Computed values

Compound & Symmetry & System & Theory & λe-ph & measured \\
\hline
In & Fm-3m & spin-orbit: if heavy & linear response in r²SCAN & 1.43 & In (I4/mmm): electron–phonon coupling constant 0.81 (empirical, from tunnelling, Tc and specific heat) \\
Sc2TiN3 & I4/mmm & - & linear response in PBEsol & 0.39 & - \\
tetragonal Zr3Ru & I-42m, #121 & spin-orbit: if heavy & linear response in r²SCAN & 1.26 & - \\
tetragonal Ca2Ru5Ga9 & I4/mmm, #139 & - & linear response in r²SCAN & 0.22 & - \\
cubic TcSi & P2_13, #198 & - & linear response in PBEsol & 0.48 & - \\
tetragonal Nb4N5 & I4/m, #87 & - & linear response in PBEsol & 0.76 & - \\
Ti6N5 & C2/m & - & linear response in r²SCAN & 0.50 & - \\
SrRuSi2 & P21/m & - & linear response in r²SCAN & 0.33 & - \\
Ba3Sn5 & Cmcm & - & linear response in PBEsol & 0.47 & - \\
monoclinic Sr2CaSn2N2 & P2_1/m, #11 & - & linear response in r²SCAN & 0.31 & - \\
orthorhombic Ni6SiAs & Cmcm, #63 & - & linear response in r²SCAN & 0.27 & - \\
D022 HfAl3 & - & - & linear response in r²SCAN & 0.21 & - \\
Sc2HfS4 & Cmmm & - & linear response in r²SCAN & 0.72 & - \\
B1 ScS & - & - & linear response in r²SCAN & 0.89 & electron–phonon coupling constant 0.61 (rocksalt, ceramic, by McMillan's formula, specific heat with McMillan formula) \\
rhombohedral Ti5In2C3 & R-3m, #166 & - & linear response in r²SCAN & 0.148 & - \\
NiAs-type PdSb & - & - & linear response in r²SCAN & 0.54 & - \\
trigonal TiNbAlC & P-3m1, #164 & - & linear response in r²SCAN & 0.20 & - \\
monoclinic Sc8Se3S4 & C2/m, #12 & - & linear response in r²SCAN & 0.40 & - \\
orthorhombic ErTl & Cmcm, #63 & - & linear response in r²SCAN & 0.43 & - \\
Ti4GeSi7 & I212121 & - & linear response in r²SCAN & 0.30 & - \\
rhombohedral Ti3VC4 & R-3m, #166 & spin-orbit: if heavy & linear response in r²SCAN & 0.49 & - \\
tetragonal BaCoRuP2 & I-4m2, #119 & - & linear response in r²SCAN & 0.24 & - \\
hexagonal DyPdZn & P-62m, #189 & - & linear response in r²SCAN & 0.68 & - \\
rhombohedral Sc4TiN5 & R-3m, #166 & spin-orbit: if heavy & linear response in r²SCAN & 0.36 & - \\